cubic SrFeO$_3$, +3% (110) biaxial strain, out-of-plane dimension fixed by rVV10 => net magnetic moment μ 0.70 Bohr magnetons per atom; vs lab value: unstrained SrFeO3 (Pm-3m): saturation moment per atom 0.7 μB (in a saturating field, 4 K, pulsed-field magnetization along [111])